{"compound": "KBiRu2O6", "space_group": "P4/mmm, #123", "method": "PBE", "remark": "doubtful: it includes the strain energy of another functional's geometry", "formation energy [eV/atom]": -1.05}
{"compound": "NbWTe4", "system": "sheet, +1.5% uniaxial strain in its plane, at right angles to a shortest lattice vector", "method": "PBEsol", "transverse strain in the plane [%]": -0.463}
{"compound": "MnB2", "space_group": "P6/mmm, #191", "system": "under 15 GPa", "method": "PBEsol", "density of states within about 0.4 eV of the Fermi level [states/eV per atom]": 0.281, "largest spin moment on one atom [μB]": 2.006, "experiment": "MnB2 (P6/mmm) at ambient pressure: ordered moment 2.6 μB (for Mn, by neutron diffraction)"}
{"compound": "ordered ZrW0.5Mo0.5N2", "space_group": "Cm, #8", "method": "PBEsol", "density of states within about 0.2 eV of the Fermi level [states/eV per atom]": 0.304}
{"compound": "ordered AlP0.75Sb0.25", "space_group": "Cm, #8", "method": "PBEsol", "volume [Å³/atom]": 22.4}
{"compound": "TiVSi4", "space_group": "Amm2, #38", "system": "-3% [001] uniaxial strain", "method": "PBE", "longest distance from Si to its first shell of neighbours [Å]": 2.968, "mean transverse strain [%]": 0.639}
{"compound": "2H-GaP", "method": "HSE06@PBE", "theoretical smallest direct gap [eV]": 2.157, "experiment": "GaP (wurtzite, P63mc): band gap 2.13 eV (nanostructure, 4 K)"}
{"compound": "CrNbN2", "space_group": "P-6m2, #187", "method": "PBEsol", "density [g/cm³]": 7.660, "mean distance to the nearest neighbour [Å]": 2.091, "lattice constant a [Å]": 2.828, "lattice constant c [Å]": 5.412, "mean distance from the Cr site to its 6 nearest neighbours [Å]": 2.059}
{"compound": "InGaAl4N6", "space_group": "P3m1", "system": "+1.5% biaxial strain in the (0001) plane, other dimensions held", "method": "HSE06@PBE", "theoretical band gap [eV]": 2.61}
{"compound": "MnFeF4", "system": "sheet", "method": "PBE", "magnetic moment [μB/atom]": 1.50}
{"compound": "ordered In0.75Al0.125Ga0.125S", "space_group": "Amm2, #38", "method": "rSCAN", "electron effective mass [m_e]": 0.42}
{"compound": "ordered Al0.8Ga0.2N", "space_group": "R3m, #160", "system": "(0001) in-plane biaxial strain of +1.6%", "method": "PBEsol", "electron effective mass [m_e]": 0.38}
{"compound": "MgZrOs2C4", "space_group": "P4mm, #99", "system": "(110) in-plane biaxial strain of -2%", "method": "PBE", "lattice constant a [Å]": 3.676, "lattice constant c [Å]": 7.150, "density [g/cm³]": 9.360, "mean distance to the nearest neighbour [Å]": 1.763, "shortest distance from Mg to its first shell of neighbours [Å]": 2.097, "longest distance from Mg to its first shell of neighbours [Å]": 2.097}
{"compound": "ZrCoBi", "space_group": "F-43m", "system": "-1.5% uniaxial strain along [001], other dimensions held", "method": "PBE", "energy relative to the unstrained cell [meV/atom]": 3.499, "uniaxial stress, positive in tension [GPa]": -3.756}
{"compound": "SnO", "system": "sheet, +4% uniaxial strain in its plane, at right angles to a shortest lattice vector, other dimensions held", "method": "HSE06@PBE", "theoretical smallest direct gap [eV]": 3.551}
{"compound": "Sr2PdZnO4", "space_group": "P4/mmm", "method": "PBEsol", "remark": "doubtful", "density of states within about 0.2 eV of the Fermi level [states/eV per atom]": 0.223}